Calculated properties

According to PET-OMat-S (machine-learned potential), Co3 Hf2 Sc2 [R-3m, rhombohedral] has an incompressibility of 117 GPa.

According to DFT-PBEsol, B2 Ge1 La3 Rh9 [P-3m1, trigonal] has an incompressibility of 166 GPa.

At the DFT-PBEsol level, Ba1 O3 [Aea2, orthorhombic] shows an incompressibility of 53 GPa.

At the MACE-MPA-0 (machine-learned potential) level, Ag2 Cu1 Ni4 [Cmcm, orthorhombic] shows an incompressibility of 140 GPa.

According to EAM (force field), NiAgCu2 [R-3m] has an incompressibility of 115 GPa.

According to rVV10, ScSbS3 [P21/m] has an incompressibility of 38 GPa.

At the DFT-PBEsol level, Au1 In4 Pd1 Sr2 [Amm2, orthorhombic] shows an incompressibility of 54 GPa.

At the SevenNet-0+D3(BJ) (machine-learned potential) level, Ga2AlAs2Sb [Imm2] shows an incompressibility of 59 GPa.

At the PET-OMat-S (machine-learned potential) level, Ag2 Cu1 Ni5 Ru4 [Cm, monoclinic] shows an incompressibility of 176 GPa.

At the DFT (r2SCAN) level, Al1 C1 Nb2 [Cm, monoclinic] shows an incompressibility of 185 GPa. Experimentally, Al1 C1 Nb2 (P63/mmc) has a bulk modulus of 165 GPa (polycrystal, ultrasonic speeds of sound).

According to SevenNet-0 (machine-learned potential), O3 Sr1 [Aea2, orthorhombic] (remark: doubtful: it relaxed to a cell whose proportions differ from the given one's by over 8%) has an incompressibility of 61 GPa.

According to DFT-PBEsol, Bi4 Se1 Y5 [I4/m, tetragonal] has an incompressibility of 63 GPa.